| Crystal | Space group | Functional | Bulk modulus [GPa] | experimental value |
|---|---|---|---|---|
| Ga2Te5 | I4/m | GGA-PBEsol | 23 | - |
| CuPd3 | Pmmm | PET-OMat-S (machine-learned potential) | 156 | - |
| Co3FeMnNi3 | P4mm | MEAM (force field) | 190 | - |
| SbScSe2Te | R3m | DFT-LDA | 46 | - |
| tripotassium arsenide | P63/mmc | PET-OMAD-S+D3(BJ) (machine-learned potential) | 16 | - |
| marcasite-type ruthenium diarsenide | - | GGA-PBE | 150 | - |
| ordered Zr0.5Hf0.5Si2 | C2/m | SevenNet-0 (machine-learned potential) | 146 | - |
| rhombohedral germanium monoselenide | R3m | GGA-PBEsol | 47 | GeSe (Pnma): bulk modulus 37.9 GPa |